Q: What does LDA give for Zn2SeTe in P3m1?
A: The C$_{13}$ is 35.57 GPa, the C$_{33}$ is 123.4 GPa, the C$_{44}$ is 22.79 GPa, the VRH Poisson's ratio is 0.305, the aggregate compressional wave velocity V$_{P}$ is 4.137 km s⁻¹ and the v$_{t}$ (polycrystal) is 2.191 km s⁻¹.

Q: What does r2SCAN+rVV10 give for Al2B2N3P in P-6m2 (remark: doubtful)?
A: The density of states within about 0.2 eV of the Fermi energy is 0.091 states/eV per atom.

Q: What does MACE-MPA-0 (machine-learned potential) give for Ba$_{2}$Ge$_{3}$ in Imm2, orthorhombic?
A: The average volume per atom is 32.7 Å3/atom.

Task: estimate the r²SCAN result for Mn$_{6}$BiO$_{8}$ in Fm-3m, cubic.
Answer: largest local magnetic moment (spin contribution) 4.260 μ_B

Task: estimate the GGA-PBE result for calcite-type GaBO$_{3}$ ((0001) biaxial strain, ε = -3%).
Answer: calculated band-gap energy 4.15 eV

Task: estimate the SevenNet-0 (machine-learned potential) result for KBiHf$_{2}$O$_{6}$ in P4/mmm, tetragonal.
Answer: formation energy from the elements -2.67 eV atom⁻¹

Task: estimate the GGA-PBEsol result for CoPd$_{2}$Au$_{2}$Cu in Pm, monoclinic ((001) biaxial strain, ε = -2%).
Answer: total magnetic moment per atom 0.38 μ_B/atom

Q: What does RPBE give for cubic ZrN ((001) biaxial strain, ε$_{∥}$ = +3%, ε$_{⊥}$ = 0) (remark: without LO-TO splitting)?
A: The highest optical phonon frequency at Γ is 450 cm⁻¹.

Q: What does WC give for BaCaYTaO$_{6}$ in F-43m, cubic?
A: The electron effective mass is 0.59 mₑ.

Q: What does r²SCAN give for Na$_{2}$CoCrO$_{4}$ in C2/c, monoclinic?
A: The largest local magnetic moment (spin contribution) is 2.840 μ_B.

Task: estimate the SevenNet-0 (machine-learned potential) result for HfZr2N3 in P2/m (-0.75% biaxial strain in the (001) plane).
Answer: energy relative to the unstrained structure 1.419 meV atom⁻¹ and average in-plane stress (σ$_{xx}$ + σ$_{yy}$)/2 (tensile > 0) -2.516 GPa

In experiments on unstrained CuGa0.5Al0.5O2 (alloy, R-3m), the band gap is 2.84 eV (optical absorption).
Q: What does TASK give for ordered CuGa$_{0.5}$Al$_{0.5}$O$_{2}$ in Pnnm, orthorhombic ((001) biaxial strain, ε$_{∥}$ = -4.5%, ε$_{⊥}$ = 0)?
A: The calculated band-gap energy is 2.86 eV.